Calculated properties

formula, symmetry, case, functional, remark, result, experimental value
ZnTe, I4/m, -, DFT (r2SCAN), -, max. Γ phonon freq. (computed cell) 207.0 cm^-1, -
Ni5Cu, P4/mmm, -, DFT (r2SCAN), -, lowest zone-centre optic mode frequency (negative when imaginary) 108.7 cm^-1, -
SrAg2Y, Fm-3m, -, DFT-LDA, without LO-TO splitting, ω_max(Γ) 148 cm^-1, -
W2AlC, P6_3/mmc, -2.25% biaxial strain in the (10-10) plane, r2SCAN+D3(BJ), -, DOS within ~0.2 eV of EF 0.588 states/eV per atom; strain energy per atom 15.27 meV per atom; mean in-plane stress (negative in compression) -8.592 GPa, -
Hf3TiSn8, P422, -, DFT (PBEsol), -, bulk elastic modulus 41 GPa, -
SrCdZn, P4/nmm, -, DFT (r2SCAN), -, density ρ 5.385 g/cm³; average nearest-neighbor distance ⟨dNN⟩ 3.017 angstrom; lattice parameter along the a axis 4.602 angstrom; lattice constant c 7.729 angstrom; ⟨d⟩ from the Cd site to its 12 NNs 3.182 angstrom, -
Hf6PtAl2, P-62m, at 4 GPa, OFR2, -, mean atomic volume 19.2 Å^3/atom, -
InGaN2, I-42d, +0.5% biaxial strain in the (001) plane, DFT (r2SCAN), -, mean atomic volume 13.4 Å^3/atom, -
Ir2As2TeSe, P2_1, -, TPSS, -, directional harmonic mean hole mass ⟨1/mh*⟩⁻¹ 0.381 m_0, -
BaSrIn, F-43m, -, AM05, -, lowest zone-centre optic mode frequency (negative when imaginary) 87.08 cm^-1, -
CuAl2-type iron digermanide, -, -0.8% uniaxial strain along [001], PBEsol+SOC, -, DOS within ~0.2 eV of EF 0.489 states/eV per atom; max. atomic spin moment ms 1.329 μB; magnitude of the largest atomic orbital magnetic moment 0.022 μB, "unstrained FeGe2 (tetragonal Al2Cu type, I4/mcm): ordered moment = 1.2 μB (for Fe)"
Mo2Al, P-3m1, -, DFT (PBEsol), -, elastic stiffness c13 119.4 GPa; elastic stiffness c33 388.5 GPa; elastic stiffness c44 73.87 GPa; intraband plasma frequency ωp (isotropic average) 5.887 eV; in-plane Drude plasma frequency 6.201 eV; c-axis Drude plasma frequency 5.203 eV, -
HgZn3S2Se2, P3m1, -, AM05+U, -, mean atomic volume 22.1 Å^3/atom, -
PbGaAlS4, P4/nbm, -, PET-OMAD-S (machine-learned potential), without LO-TO splitting, ω_max(Γ) 463 cm^-1, -
CuZnAs, Cmcm, -, DFT (r2SCAN), -, DOS within ~0.2 eV of EF 0.325 states/eV per atom, -
CdHfN2, P3m1, -, LDA+SOC, -, directional harmonic mean hole mass ⟨1/mh*⟩⁻¹ 0.352 m_0, -
KNaSrSn, F-43m, -, PET-OMat-S (machine-learned potential), -, mean atomic volume 34.2 Å^3/atom, -
Y2IrNi3, R-3m, -, TM, -, calculated band-gap energy 0.00 eV, -
BaB2HfO6, R-3, -1% uniaxial strain along [11-20], MACE-MPA-0+D3(BJ) (machine-learned potential), -, mean atomic volume 13.1 Å^3/atom, "unstrained BaB2HfO6 (R3c): volume = 13.00 Å³/atom (295 K, diffraction)"
Ba3Au2Cd2As4, P-3m1, -, MACE-MPA-0 (machine-learned potential), -, mean atomic volume 28.2 Å^3/atom, -
B4 magnesium sulphide, -, started as wurtzite, DFT (r2SCAN), -, calculated band-gap energy 4.16 eV, -
MgOsO4, P2/c, -, DFT (r2SCAN), -, DOS within ~0.4 eV of EF 0.539 states/eV per atom; max. Γ phonon freq. (computed cell) 849.5 cm^-1, -
wurtzite CdS, P63mc, -1% uniaxial strain along [1-100], DFT (PBEsol), -, mean atomic volume 24.7 Å^3/atom, unstrained CdS (P63mc): volume = 25.12 Å³/atom (diffraction)
2H-barium nickel trioxide, P6_3/mmc, -, HSE12s, -, calculated band-gap energy 3.53 eV, -